Formula; Space group; System; Functional; Remark; Result; experimental value
BiZnSrH; P3m1; neutral V_Sr center, 36-atom supercell; DFT-HSE06; -; "calculated widest gap near the Fermi level 1.016 eV; calculated gap between filled and empty levels 0.000 eV"; -
PbTi2O5; Pmmn; neutral Ti vacancy, 32-atom cell; B1WC; -; "calculated widest gap near the Fermi level 1.715 eV; calculated gap between filled and empty levels 1.715 eV"; -
TiO₂-II; Pbcn; Ag_Ti center, 12.5% Ag substitution; DFT-HSE06; -; "calculated widest gap near the Fermi level 1.868 eV; calculated gap between filled and empty levels 1.026 eV; net spin moment of the cell 0.998 μB; largest spin moment on one atom 0.322 μB"; TiO2 (Pbcn): band gap 3.18 eV (powder, nanostructure, valence-loss EELS and UV-VIS diffuse reflectance)
BiSb₅Se₆Te₃; P1; neutral V_Se center (site 4 of 6), 30-atom supercell; M08-HX; doubtful; "calculated widest gap near the Fermi level 1.966 eV; calculated gap between filled and empty levels 1.966 eV"; -
MnSc₂TeO₈; Cmmm; -; r²SCAN+rVV10; -; "calculated widest gap near the Fermi level 1.239 eV; calculated gap between filled and empty levels 1.239 eV"; -
keatite (SiO₂); -; -; TASK; -; "calculated widest gap near the Fermi level 8.777 eV; calculated gap between filled and empty levels 8.777 eV"; SiO2 (amorphous, fused silica): band gap 9.0 eV (298 K)
MgAl2O4 spinel; Fd-3m; In substituting for Al, 1 in 16; LC-ωPBE; -; "calculated widest gap near the Fermi level 12.19 eV; calculated gap between filled and empty levels 12.19 eV"; -
Ba₂P₇Br; P2₁/m; neutral Pᵢ center, 40-atom supercell; DFT-HSE06; -; "calculated widest gap near the Fermi level 1.491 eV; calculated gap between filled and empty levels 0.000 eV"; -
InOsBa₂O₆; Fm-3m; Sr_Ba center, substitution level 1/8; DFT-HSE06; not the ground state; "calculated widest gap near the Fermi level 2.248 eV; calculated gap between filled and empty levels 2.248 eV; net spin moment of the cell 12 μB; largest spin moment on one atom 1.657 μB"; -
MgC₂O₄; P2₁/c; -; revTPSS; -; "calculated widest gap near the Fermi level 3.741 eV; calculated gap between filled and empty levels 3.741 eV"; -
FeSr₄SbO₈; Cmmm; -; evGW@r²SCAN; not the ground state; "calculated widest gap near the Fermi level 4.599 eV; calculated gap between filled and empty levels 4.599 eV"; -
Ga3AlSe4; P63mc; neutral Se vacancy (site 2 of 4), 48-atom cell; r²SCAN+D3(BJ)-ATM; -; "calculated widest gap near the Fermi level 0.770 eV; calculated gap between filled and empty levels 0.770 eV"; -
LiH₂N; -; Ni_Li center in a sheet, 8.33% Ni substitution; HSE12s; -; "calculated widest gap near the Fermi level 3.456 eV; calculated gap between filled and empty levels 3.456 eV; net spin moment of the cell 1 μB; largest spin moment on one atom 1.011 μB"; -
SnZnPAs; I2₁2₁2₁; -; DFT-HSE06; -; "calculated widest gap near the Fermi level 1.174 eV; calculated gap between filled and empty levels 1.174 eV"; -
B3N2P; C222; neutral N-on-P antisite, 24-atom cell; DFT-PBEsol; -; "calculated widest gap near the Fermi level 1.651 eV; calculated gap between filled and empty levels 1.651 eV"; -
chalcopyrite SnZnAs₂; -; Ga_Sn center, substitution level 1/8; DFT-r2SCAN; -; "calculated widest gap near the Fermi level 0.418 eV; calculated gap between filled and empty levels 0.000 eV"; undoped SnZnAs2 (I-42d): band gap 0.7 eV
AgRhF4; P21/c; -; DD-r²SCANH; -; "calculated widest gap near the Fermi level 2.935 eV; calculated gap between filled and empty levels 2.935 eV"; -
ordered Cs₀.₅K₀.₅MgSb; P4mm; -; DFT-r2SCAN; -; "calculated widest gap near the Fermi level 1.455 eV; calculated gap between filled and empty levels 1.455 eV"; -
Ba3SiO5; I4/mcm; Au substituting for Si, 1 in 4; DFT-HSE06; doubtful; calculated widest gap near the Fermi level 2.070 eV; -
As2O3; -; sheet; HISS; -; "calculated widest gap near the Fermi level 5.655 eV; calculated gap between filled and empty levels 5.655 eV"; -
BiBa₂KO; P2/m; Cl_O center, substitution level 1/6; r²SCAN+D3(BJ)-ATM; -; "calculated widest gap near the Fermi level 0.587 eV; calculated gap between filled and empty levels 0.000 eV"; -
ordered AlAs₀.₈₇₅Sb₀.₁₂₅; Cm; In_Al center (site 5 of 8), substitution level 1/16; DFT-PBEsol; doubtful: it relaxed to a cell whose proportions differ from the given one's by over 8%; "calculated widest gap near the Fermi level 1.046 eV; calculated gap between filled and empty levels 1.046 eV"; -
HgCd₆Te₇; R3m; neutral V_Cd center (site 5 of 6), 42-atom supercell; rMS-RPBEl; -; "calculated widest gap near the Fermi level 0.316 eV; calculated gap between filled and empty levels 0.000 eV"; -
FeSi-type RuSi; P2₁3; -; evGW0@r²SCAN; -; "calculated widest gap near the Fermi level 0.425 eV; calculated gap between filled and empty levels 0.425 eV"; band gap 0.26 eV (electrical transport)
Pb5S3SeTe; Imm2; neutral Pb vacancy (site 1 of 5), 30-atom cell; DFT-HSE06; -; "calculated widest gap near the Fermi level 0.850 eV; calculated gap between filled and empty levels 0.000 eV"; -
ordered Hf₀.₅Ti₀.₅S₂; P2₁/m; neutral Sᵢ center, 36-atom supercell; HSE06+D3(BJ); -; "calculated widest gap near the Fermi level 1.237 eV; calculated gap between filled and empty levels 1.237 eV"; -
Sr5Bi2O2; P4/mmm; -; PBE0; -; "calculated widest gap near the Fermi level 1.889 eV; calculated gap between filled and empty levels 1.889 eV"; -
LuBiO3; Cc; Sb substituting for Bi (3-fold site), 1 in 8; DFT-HSE06; -; "calculated widest gap near the Fermi level 3.890 eV; calculated gap between filled and empty levels 3.890 eV"; -
AgBiTe2; R-3m; neutral Ag vacancy, 28-atom cell; DFT-r2SCAN; -; "calculated widest gap near the Fermi level 0.298 eV; calculated gap between filled and empty levels 0.000 eV"; undoped AgBiTe2 (rocksalt (B1), Fm-3m): band gap 0.3 eV
thortveitite (Sc2Si2O7); C2/m; In substituting for Si, 1 in 8; DD-PBE0; -; "calculated widest gap near the Fermi level 5.455 eV; calculated gap between filled and empty levels 1.463 eV; net spin moment of the cell 1 μB; largest spin moment on one atom 0.617 μB"; -
LiSrHTa₂O₇; Ama2; Ru_Ta center (6-fold site), 25% Ru substitution; DFT-HSE06; doubtful; calculated widest gap near the Fermi level 1.088 eV; -
Al₄Ga₂N₃P₃; Cm; neutral V_N center (site 2 of 3), 24-atom supercell; DFT-HSE06; doubtful; calculated widest gap near the Fermi level 0.229 eV; -